Within r2SCAN meta-GGA, HfZr3S8 (C2/m) is found to have a density of 5.016 g/cm³, a mean distance to the nearest neighbour of 2.556 Å, a lattice constant a of 14.91 Å, a lattice constant b of 4.696 Å, a lattice constant c of 6.701 Å and a β of the conventional cell of 90.42 °.
Sn (Fm-3m) was studied in GGA-PBE, where its density equals 7.042 g/cm³, its mean distance to the nearest neighbour equals 3.408 Å, its lattice constant a equals 4.820 Å and its shortest distance from Sn to another atom equals 3.408 Å. In the lab, Sn (phase not stated) shows a density of 7.3 g/cm³ (293 K, higher of two allotrope values).
Pt2Ru2GeSi3 (Pm) was studied in GGA-PBEsol, where its density equals 10.86 g/cm³, its mean distance to the nearest neighbour equals 2.423 Å, its lattice constant a equals 5.603 Å, its lattice constant b equals 3.193 Å, its lattice constant c equals 6.405 Å and its β of the conventional cell equals 90.20 °.
KLiNb2S6 (#155) was studied in GGA-PBEsol, where its density equals 3.434 g/cm³, its mean distance to the nearest neighbour equals 2.473 Å, its lattice constant a equals 6.591 Å, its lattice constant c equals 16.35 Å and its mean distance from the S site to its 2 nearest neighbours equals 2.421 Å.
Within GGA-PBEsol, SrMgGe (#216) is found to have a density of 3.605 g/cm³, a mean distance to the nearest neighbour of 3.022 Å, a lattice constant a of 6.980 Å and a mean distance from the Sr site to its 4 nearest neighbours of 3.022 Å.
Within r2SCAN meta-GGA, ordered Zr0.5Hf0.5O2 (#4) is found to have a density of 7.964 g/cm³, a mean distance to the nearest neighbour of 2.078 Å, a lattice constant a of 5.123 Å, a lattice constant b of 5.194 Å, a lattice constant c of 5.300 Å and a β of the conventional cell of 99.41 °.
hafnium(IV) carbide (#186) was studied in GGA-PBEsol, where its density equals 11.12 g/cm³, its mean distance to the nearest neighbour equals 2.177 Å, its lattice constant a equals 3.772 Å, its lattice constant c equals 9.233 Å and its mean distance from the Hf site to its 4 nearest neighbours equals 2.199 Å. As measured, HfC (Fm-3m) has a density of 12.65 g/cm³ (ceramic).
h-ScN (P63/mmc) was studied in GGA-PBEsol, where its density equals 3.709 g/cm³, its mean distance to the nearest neighbour equals 2.134 Å, its lattice constant a equals 3.697 Å, its lattice constant c equals 4.461 Å and its mean distance from the Sc site to its 4 nearest neighbours equals 2.158 Å. Measurements on ScN (Fm-3m) find a density of 4.298 g/cm³ (X-ray).
HfTa2TiO8 (Cmm2) was studied in GGA-PBEsol, where its density equals 8.504 g/cm³, its mean distance to the nearest neighbour equals 2.005 Å, its lattice constant a equals 6.742 Å, its lattice constant b equals 6.750 Å, its lattice constant c equals 6.146 Å and its mean distance from the Ta site to its 6 nearest neighbours equals 2.010 Å.
gallium(III) antimonide was studied in GGA-PBE, where its density equals 5.297 g/cm³, its mean distance to the nearest neighbour equals 2.691 Å, its lattice constant a equals 6.215 Å and its mean distance from the Ga site to its 4 nearest neighbours equals 2.691 Å. In the lab, GaSb (F-43m) shows a density of 5.6137 g/cm³ (single crystal, 298 K) and a = 6.09 Å (single crystal, 300 K).
NaLaHf2O6 (I-42m) was studied in GGA-PBEsol, where its density equals 7.716 g/cm³, its mean distance to the nearest neighbour equals 2.164 Å, its lattice constant a equals 5.654 Å, its lattice constant c equals 8.278 Å and its mean distance from the Hf site to its 6 nearest neighbours equals 2.072 Å.
Within GGA-PBE, GaAl2N3 (#8) is found to have a density of 4.168 g/cm³, a mean distance to the nearest neighbour of 1.911 Å, a lattice constant a of 11.57 Å, a lattice constant b of 3.158 Å, a lattice constant c of 7.475 Å and a β of the conventional cell of 104.8 °.
Within r2SCAN meta-GGA, C2Ge3Si7 (Cm) is found to have a density of 3.430 g/cm³, a mean distance to the nearest neighbour of 2.132 Å, a lattice constant a of 18.84 Å, a lattice constant b of 3.728 Å, a lattice constant c of 6.046 Å and a β of the conventional cell of 90.16 °.
Within DFT-LDA, LaBiAl2O6 (P4/mmm) is found to have a density of 7.973 g/cm³, a mean distance to the nearest neighbour of 2.016 Å, a lattice constant a of 3.731 Å, a lattice constant c of 7.450 Å and a mean distance from the Bi site to its 12 nearest neighbours of 2.637 Å.
trisilicon tetranitride (#176) (20 GPa, relaxed from the P63 structure) was studied in GGA-PBE, where its density equals 3.376 g/cm³, its mean distance to the nearest neighbour equals 1.703 Å and its shortest distance from Si to another atom equals 1.701 Å. As measured, Si3N4 (β, hexagonal, P63/m) at ambient pressure has a density of 3.19 g/cm³ (theoretical density).
TiSnNbS6 (#8) was studied in PBE+D3(BJ), where its density equals 4.205 g/cm³, its mean distance to the nearest neighbour equals 2.451 Å, its lattice constant a equals 18.47 Å, its lattice constant b equals 3.452 Å, its lattice constant c equals 5.598 Å and its β of the conventional cell equals 90.32 °.
Within PBE+D3(BJ), arsenic (#229) is found to have a density of 6.847 g/cm³, a mean distance to the nearest neighbour of 2.869 Å, a lattice constant a of 3.312 Å and a shortest distance from As to another atom of 2.869 Å. In the lab, As (rhombohedral, R-3m) shows a density of 5780 kg/m³.
ordered W0.5Mo0.5Se3 (#99) was studied in GGA-PBEsol, where its density equals 4.746 g/cm³, its mean distance to the nearest neighbour equals 2.335 Å, its lattice constant a equals 6.616 Å, its lattice constant c equals 6.023 Å and its mean distance from the Se site to its first shell of neighbours equals 2.390 Å.
rutile vanadium(IV) oxide was studied in GGA-PBEsol, where its density equals 4.777 g/cm³, its mean distance to the nearest neighbour equals 1.904 Å, its lattice constant a equals 4.536 Å, its lattice constant c equals 2.802 Å and its mean distance from the V site to its 6 nearest neighbours equals 1.909 Å. Experiment gives VO2 (P42/mnm) a density of 4.65 g/cm³ (C4 (rutile type)) and a = 4.55, c = 2.86 Å (rutile R, high-temperature phase).
Within GGA-PBE, hafnium indium carbide MAX phase is found to have a density of 11.26 g/cm³, a mean distance to the nearest neighbour of 2.495 Å, a lattice constant a of 3.327 Å, a lattice constant c of 14.89 Å and a mean distance from the Hf site to its 3 nearest neighbours of 2.274 Å. Measurements on Hf2InC (P63/mmc) find a density of 11.57 g/cm³ (theoretical density from lattice parameters) and a = 3.3, c = 14.73 Å (MAX phase).
BaHfO2 (R3m) was studied in GGA-PBEsol, where its density equals 7.340 g/cm³, its mean distance to the nearest neighbour equals 2.144 Å, its lattice constant a equals 3.653 Å, its lattice constant c equals 20.43 Å and its mean distance from the Ba site to its 3 nearest neighbours equals 2.587 Å.
Mg3Si (#176) was studied in GGA-PBEsol, where its density equals 2.093 g/cm³, its mean distance to the nearest neighbour equals 2.732 Å, its lattice constant a equals 6.453 Å, its lattice constant c equals 4.444 Å and its mean distance from the Si site to its 9 nearest neighbours equals 2.819 Å.
LaFeO2S (#123) was studied in GGA-PBE, where its density equals 5.955 g/cm³, its mean distance to the nearest neighbour equals 2.220 Å, its lattice constant a equals 4.016 Å, its lattice constant c equals 4.474 Å and its mean distance from the Fe site to its 4 nearest neighbours equals 2.008 Å.
Within GGA-PBE, Li2SrTa2O7 (#139) is found to have a density of 6.539 g/cm³, a mean distance to the nearest neighbour of 2.049 Å, a lattice constant a of 3.974 Å, a lattice constant c of 18.50 Å and a mean distance from the O site to its first shell of neighbours of 2.032 Å. When it is measured, a = 3.95, c = 18.2 Å (diffraction).